Simulation summary

We ran DFT-PBEsol on LiCuHgSnS4 (space group I-4) and found that its formation energy from the elements is -0.55 eV/atom.
When Al3B2P3As2 (space group R3m) (-1.5% biaxial strain in the (0001) plane) is calculated with OFR2, the theoretical direct band gap is 0.675 eV.
We ran r2SCAN+D3(BJ) on W2MoC2Si (space group Cm, #8) and found that its cell volume per atom is 11.8 Å³ per atom.
When Hf2TiS3Se3 (space group R3, #146) is calculated with DFT-PBEsol (remark: doubtful: the gap is so narrow that the bands may be inverted), the directional harmonic mean hole mass ⟨1/m_h*⟩⁻¹ is 0.225 m0.
We ran bond-order (force field) on wurtzite cadmium(II) selenide (under biaxial strain of -0.5% in the (10-10) plane) and found that its E_strain is 0.306 meV per atom and its avg. in-plane stress (+ = tension) is -0.409 GPa.
When LaPtCu4 (space group P-6m2, #187) is calculated with DFT-PBEsol, the DOS near E_F (about ±0.2 eV) is 0.466 states/eV per atom, the Hill shear modulus is 43.22 GPa, the Hill Young's modulus E_H is 116.9 GPa, the elastic stiffness c11 is 188.3 GPa, the elastic stiffness c12 is 103.2 GPa and the elastic stiffness c13 is 96.54 GPa.
When Rh2CuSn (space group P4/mmm, #123) is calculated with DFT-HSE06, the theoretical electronic band gap is 0.00 eV.
When PVO4 (Cmcm) is measured, the ordered moment is 0.8 μB (for V, 2 K, neutron powder diffraction). We ran DFT-r2SCAN on PVO4 (space group I4_1/amd, #141) and found that its DOS near E_F (about ±0.4 eV) is 0.244 states/eV per atom, its near-E_F spin polarization is 100 % and its largest single-site spin moment (m_max) is 1.956 μB.
We ran SCAN0 on Sc2InN3 (space group Pmmm, #47) and found that its theoretical electronic band gap is 2.82 eV.
We ran DFT-r2SCAN on CdAl2SeTe3 (space group P1) and found that its cell volume per atom is 31.3 Å³ per atom.
We ran r2SCAN+rVV10 on AlPSnS (space group P3m1) and found that its cell volume per atom is 24.4 Å³ per atom.
We ran vdW-DF on TaAgCu4 (space group F-43m, #216) and found that its formation energy from the elements is 0.15 eV/atom.
When Rb3AuI2 (space group I4/mmm, #139) is calculated with DFT-r2SCAN (remark: without LO-TO splitting), the highest-frequency Γ mode without LO–TO splitting is 85 cm-1.
When orthorhombic nickel monogermanide (space group Pnma, #62) is calculated with DFT-r2SCAN, the DOS near E_F (about ±0.2 eV) is 0.305 states/eV per atom.
When Y2Pd4AlGa3 (space group Amm2) is calculated with MACE-MPA-0 (machine-learned potential), the lowest zone-center optical phonon frequency (negative if imaginary) is 44.68 cm-1.
When PdIn2 (space group P4/nmm, #129) is calculated with mBEEF, the DOS near E_F (about ±0.2 eV) is 0.253 states/eV per atom.
We ran r2SCAN+D3(BJ)-ATM on Zr2TiSn (space group P4/mmm, #123) and found that its formation energy from the elements is -0.37 eV/atom.
When Ti4Fe (space group I4/m, #87) is calculated with MACE-MPA-0 (machine-learned potential) (remark: without LO-TO splitting), the highest-frequency Γ mode without LO–TO splitting is 227 cm-1.
We ran DFT-r2SCAN on Y3IrAg2 (space group P-3m1, #164) and found that its DOS near E_F (about ±0.2 eV) is 0.650 states/eV per atom, its orientationally averaged unscreened plasma frequency is 4.814 eV, its ħω_p,ab is 4.835 eV, its free-carrier plasma energy in the c direction is 4.772 eV, its orientationally averaged ρλ figure of merit is 11.97 10⁻¹⁶ Ω m² and its ρ_0λ within the basal plane is 11.65 10⁻¹⁶ Ω m².
When AgCuAl2Se4 (space group I-42m, #121) is calculated with mTASK, the directional harmonic mean hole mass ⟨1/m_h*⟩⁻¹ is 0.630 m0.
We ran DFT-HSE06 on Zr4CN (space group Cmmm, #65) and found that its cell volume per atom is 16.5 Å³ per atom.
We ran r2SCAN+rVV10 on Ni4SnSiO8 (space group F-43m) (at 8 GPa) and found that its magnetic moment per atom is 0.57 μ_B/atom.
We ran vdW-DF2 on CaZn7O8 (space group P3m1) and found that its formation energy from the elements is -1.99 eV/atom.
When LiScAuGa (space group F-43m, #216) is calculated with DFT (LDA), the directional harmonic mean hole mass ⟨1/m_h*⟩⁻¹ is 0.392 m0.
We ran vdW-DF-C09 on CoNi2RhAl4 (space group Pmmm, #47) and found that its cell volume per atom is 12.2 Å³ per atom.
When Ta3TiRh2 (space group P4mm, #99) is calculated with MS-B86bl, the formation energy from the elements is -0.37 eV/atom.
We ran DD-r2SCANH on CsRb2InBr4 (space group P2/m, #10) (uniaxial [010] strain of +3.6%) and found that its theoretical direct band gap is 5.483 eV.
When LaInTe2 (space group R3m, #160) (uniaxial [11-20] strain of -1%) is calculated with vdW-DF, the E_strain is 0.419 meV per atom and the σ_uniaxial (tensile > 0) is -0.315 GPa.
We ran LAK on ScZrTi2P2 (space group I4mm, #107) and found that its theoretical electronic band gap is 0.00 eV.
We ran DFT-r2SCAN on Sc8S5O7 (space group C2, #5) and found that its average nearest-neighbor distance at the 4-coordinate O site is 2.188 Å.
When Ti2FeIr2PdAl2 (space group P-4m2, #115) (under biaxial strain of -2% in the (001) plane) is calculated with DFT-r2SCAN, the DOS near E_F (about ±0.2 eV) is 0.391 states/eV per atom, the near-E_F spin polarization is 32.90 %, the largest single-site spin moment (m_max) is 1.368 μB, the E_strain is 5.615 meV per atom and the avg. in-plane stress (+ = tension) is -2.839 GPa.
We ran DFT-r2SCAN on Mo2O3 (dimolybdenum trioxide) (space group R-3c, #167) and found that its lattice parameter a is 4.642 Å, its unit-cell edge length c is 16.80 Å, its density is 7.625 g/cm^3, its avg. NN distance r_NN is 2.049 Å, its minimum distance from O to its nearest neighbors is 2.049 Å and its largest O–ligand distance in the first coordination shell is 2.126 Å.